DFT results

| Crystal | Space group | Case | Method | Heat of formation [eV/atom] | observed |
|---|---|---|---|---|---|
| Y8N7 | Fm-3m, cubic | - | DFT-r2SCAN | -1.81 | - |
| Ti2Ta2In | I4/mmm, tetragonal | - | DFT-r2SCAN | -0.15 | - |
| Sr2Pt7ZnP3 | I-4m2, tetragonal | - | DFT-r2SCAN | -0.89 | - |
| Re2FeGe | I-4m2 | - | DFT-r2SCAN | 0.28 | - |
| Ca23GaSn4O32 | Cm | - | r2SCANh | -2.89 | - |
| InAlTe2 | I4/mcm, tetragonal | - | r2SCAN+rVV10 | -0.45 | - |
| α-Ta2C | P-3m1 | - | DFT-r2SCAN | -0.70 | formation enthalpy = -200 kJ/mol (give or take 0.033, derived from data at 1,740 to 1,900 K, at 298 K, from equilibrium pressures of CO) |
| Cd2Ge2Sb3P | C2, monoclinic | - | r2SCAN+rVV10 | -0.01 | - |
| chalcopyrite zinc germanium arsenide | I-42d, tetragonal | - | r2SCAN+rVV10 | -0.22 | formation enthalpy = -73.2 kJ/mol |
| calcium indate | Fd-3m, cubic | - | HSEsol | -2.12 | - |
| GeSeS | I2_12_12_1, orthorhombic | - | DFT-r2SCAN | -0.35 | - |
| Y2Au | Pnma, orthorhombic | - | DFT-r2SCAN | -0.71 | - |
| Co6Si2B | P-62m | no spin | DFT-r2SCAN | -0.12 | - |
| 3R-AgScO2 | - | - | DFT-r2SCAN | -2.51 | - |
| Ba2VS4 | P2_1/m, monoclinic | - | DFT-r2SCAN | -1.89 | - |
| SnSi29N40 | Pm | - | DFT-r2SCAN | -1.22 | - |
| ZrCuSiAs-type LaZnAsO | - | - | DFT-r2SCAN | -2.09 | - |
| monoclinic indium tantalate | - | - | DFT-HSE06 | -2.45 | - |
| MgMn4O8 | Imm2 | - | DFT-HSE06 | -1.90 | - |
| La4P2I3 | P-3m1, trigonal | - | r2SCAN+rVV10 | -1.76 | - |
| SiAs | P-3m1 | - | r2SCAN+D4 | -0.10 | - |
| ErCu8Al4 | I4/mmm, tetragonal | - | DFT-r2SCAN | -0.29 | - |
| Nb5Cu4Si4 | I4/m | - | DFT (LDA) | -0.55 | - |
| soda niter (sodium nitrate) | - | - | DFT-r2SCAN | -1.00 | formation enthalpy = -467 kJ/mol (298 K) |